Simulation summary

We ran HSEsol on Cu7HgIn8Te16 (I-4, tetragonal) and found that its energy of formation is -0.4 eV per atom.
We ran HSE06+D3 on chalcopyrite CuInSe2 (I-42d, tetragonal) and found that its calculated least direct gap is 0.93 eV, its calculated band gap with spin-orbit coupling is 0.84 eV, its density is 5.88 g/cm³ and its energy above competing phases is -54 meV/atom. When it is measured, the band gap is 1.04 eV (chalcopyrite, single crystal, 300 K, spectroscopic ellipsometry), the band gap is 1.04 eV (chalcopyrite) and the density is 5.77 g/cm³ (chalcopyrite).
When a nickel interstitial in orthorhombic SiAs2 (Pbam, orthorhombic) is calculated with the study of a defect in DD-RSH-CAM (with r2SCAN+rVV10's lattice and size correction), the defect's deepest level by DD-RSH-CAM, from the nearer band edge is 0.33 eV.
When the (221) surface of CaIn (Pm-3m) is calculated with r2SCAN+rVV10 (remark: perhaps lowered by a distortion), the surface energy is 0.9 J/m².
We ran a hydrogen-like model (on r2SCAN+rVV10's band mass) on a gallium interstitial in TeSe (P1, triclinic) (remark: a hydrogen-like estimate) and found that its defect's donor level, below the conduction-band bottom is 0.00 eV.
We ran r2SCAN on a (001)-oriented surface of Sr3Zr2O7 (I4/mmm, tetragonal) and found that its surface energy is 0.9 J/m².
When the (010) surface of Y3Zn3Al2 (Cmcm) is calculated with r2SCAN, the adsorption energy of whole CH4 in r2SCAN is -0.23 eV.
When Ti2GaSb3 (P-4m2, tetragonal) is calculated with r2SCAN, the bulk modulus is 98 GPa.
We ran r2SCAN+rVV10 on Hf2TiO6 (P4_2/mnm, tetragonal) and found that its elongation of the equilibrium shape is 1.37, its flatness of the equilibrium shape is 1, its share of the equilibrium shape on its main form of face is 53 %, its mean surface energy of the equilibrium shape is 1.384 J/m², its formation energy of a 5 nm particle is -3.511 eV per atom and its sphericity of the equilibrium shape is 0.90.
When a (311)-oriented surface of Ti2Ni21B6 (Fm-3m, cubic) (no spin) is calculated with r2SCAN, the work function is 4.9 eV.
When a (010)-oriented surface of Ta3V7Si6 (Cm, monoclinic) is calculated with r2SCAN, the surface energy is 2.4 J/m².
When ordered W0.75Mo0.25 (Fm-3m, cubic) is calculated with r2SCAN, the density is 16.99 g/cm³, the energy above competing phases is 2 meV/atom, the cohesive energy is 7.39 eV/atom and the states at Fermi level is 0.45 per eV per atom.